DFT results

CsLiMnTe₂ in I-4m2 by r2SCAN+rVV10 -> average volume per atom 32 Å3/atom
Sr2NiRh3As4 in P-4m2 by r²SCAN -> average volume per atom 19 Å3/atom
La4InAl3 in R-3m by r²SCAN -> average volume per atom 29 Å3/atom
Y4N2Te3 in Pnna by r2SCAN+rVV10 -> average volume per atom 26 Å3/atom
In₂Mg₇Ni₂ in Immm by r²SCAN -> average volume per atom 19 Å3/atom
CH₆Br₃CaN₃ in Pnma by r2SCAN+rVV10 -> average volume per atom 17 Å3/atom
K4UPu3O12 in Immm by r²SCAN -> average volume per atom 16 Å3/atom
I₆LaPu₂ in C2/m by r2SCAN+rVV10 -> average volume per atom 39 Å3/atom
CeCoNSi in P4/nmm by r²SCAN -> average volume per atom 14 Å3/atom
Ca3Cu2In9 in Immm by r²SCAN -> average volume per atom 24 Å3/atom
HfSbZr in Pnma by r²SCAN -> average volume per atom 22 Å3/atom
C₆H₉N₃OS in P2₁/c by r2SCAN+rVV10 -> average volume per atom 9 Å3/atom [experiment: volume = 10.01 Å³/atom (173 K, diffraction)]
Cu₆Pd₃Pt in P2₁/m by r²SCAN -> average volume per atom 13 Å3/atom
Li₃O₆Tc₂ in C2/m by r²SCAN -> average volume per atom 10 Å3/atom
AgAsCs₂Se₄ in P-1 by r2SCAN+rVV10 -> average volume per atom 33 Å3/atom
C₂CrGa₂Mn₃ in P3m1 by r²SCAN -> average volume per atom 11 Å3/atom